First-principles data

1. YGa4AlN6 [P3m1, #156]: PBEsol (remark: without LO-TO splitting) ω_max(Γ) 756 cm^-1
2. Pt3CuAl2 [P4/mmm, #123]: HSE06 (remark: without LO-TO splitting) ω_max(Γ) 320 cm^-1
3. Ba3Sr3As2PBr3 [Cm, #8], +3.6% biaxial strain in (010), no Poisson relaxation: PBEsol (remark: without LO-TO splitting) ω_max(Γ) 204 cm^-1
4. CsRb3H4Po4 [Imm2, #44]: PET-MAD-S 1.6 (machine-learned potential) (remark: without LO-TO splitting) ω_max(Γ) 4313 cm^-1
5. Sr2GeO4 [P21/m, #11]: PBEsol (remark: without LO-TO splitting) ω_max(Γ) 726 cm^-1
6. defect chalcopyrite CdAl2S4 [I-4, #82]: r2SCAN (remark: without LO-TO splitting) ω_max(Γ) 449 cm^-1; vs expt.: highest zone-centre phonon = 449 cm⁻¹ (single crystal, Raman scattering)
7. LaPtSi [I41md, #109], -0.5% (001) biaxial strain: PBEsol (remark: without LO-TO splitting) ω_max(Γ) 341 cm^-1
8. W3Zn2CdIn6 [Fmmm, #69]: PBEsol (remark: without LO-TO splitting) ω_max(Γ) 211 cm^-1
9. Cl [Cmce, #64], under 4 GPa: optB86b-vdW (remark: without LO-TO splitting) ω_max(Γ) 448 cm^-1; vs expt.: Cl (Cmce) at ambient pressure: highest zone-centre phonon = 540 cm⁻¹ (15 K, Raman spectroscopy)
10. BaCdF4 [Cmc21, #36]: r2SCAN (remark: without LO-TO splitting) ω_max(Γ) 431 cm^-1
11. chalcopyrite CuAlSe2 [I-42d, #122], +2.25% uniaxial strain parallel to [110]: r2SCAN (remark: without LO-TO splitting) ω_max(Γ) 360 cm^-1
12. SnF4 [I41md]: r2SCAN (remark: without LO-TO splitting) ω_max(Γ) 655 cm^-1
13. RuCu8 [I4/mmm, #139]: r2SCAN (remark: without LO-TO splitting) ω_max(Γ) 235 cm^-1
14. BaSrCuAs2 [Cmc21, #36], under +3% shear between [001] and [010]: PET-MAD-S 1.6 (machine-learned potential) (remark: doubtful: it relaxed to a cell whose proportions differ from the given one's by over 8%; without LO-TO splitting) ω_max(Γ) 218 cm^-1
15. Li2ScRhO4 [P2/m]: PBEsol (remark: without LO-TO splitting) ω_max(Γ) 560 cm^-1
16. CrMo3Ru2 [R-3m, #166], -1.2% (11-20) biaxial strain: HSE06 (remark: without LO-TO splitting) ω_max(Γ) 407 cm^-1
17. Cs3Au2Br [Immm, #71]: LDA (remark: without LO-TO splitting) ω_max(Γ) 104 cm^-1
18. CuAu-type InGaAs2: PBEsol (remark: without LO-TO splitting) ω_max(Γ) 240 cm^-1
19. H2HgNCl [Pmma, #51]: r2SCAN+D3(BJ) (remark: without LO-TO splitting) ω_max(Γ) 3367 cm^-1
20. InGaAl2P4 [Amm2]: PET-OMAD-S (machine-learned potential) (remark: without LO-TO splitting) ω_max(Γ) 427 cm^-1
21. Fe4Co5 [I4/mmm, #139]: PBEsol (remark: without LO-TO splitting) ω_max(Γ) 284 cm^-1
22. LaRu2SiAs [I4mm, #107], under 4 GPa: HSE06 (remark: without LO-TO splitting) ω_max(Γ) 389 cm^-1
23. AgGaSeTe [I212121, #24]: PET-OMAD-S (machine-learned potential) (remark: without LO-TO splitting) ω_max(Γ) 219 cm^-1
24. Rh2CdCu3 [Cmmm, #65]: PBEsol (remark: without LO-TO splitting) ω_max(Γ) 243 cm^-1
25. SrLaAg2P2 [P-3m1, #164]: r2SCAN (remark: without LO-TO splitting) ω_max(Γ) 261 cm^-1
26. SnPb2CGe2 [I-4m2], +1.8% shear strain between [001] and [110]: MACE-MPA-0 (machine-learned potential) (remark: without LO-TO splitting) ω_max(Γ) 348 cm^-1
27. NbZrTa2Si2 [I4mm, #107]: PET-OMAD-S (machine-learned potential) (remark: without LO-TO splitting) ω_max(Γ) 380 cm^-1
28. GaAl3P3As [Pm, #6]: PBEsol (remark: without LO-TO splitting) ω_max(Γ) 429 cm^-1
29. TiIrRhPt [Pmmm], -1.5% uniaxial strain along [100]: PET-OMAD-S (machine-learned potential) (remark: without LO-TO splitting) ω_max(Γ) 219 cm^-1
30. Hg4Se3S [Amm2]: MACE-MPA-0 (machine-learned potential) (remark: without LO-TO splitting) ω_max(Γ) 213 cm^-1
31. Gd3GaC [Pm-3m, #221]: PBEsol (remark: without LO-TO splitting) ω_max(Γ) 273 cm^-1
32. HfZr3CN3 [Pm-3m, #221]: HSE06 (remark: without LO-TO splitting) ω_max(Γ) 562 cm^-1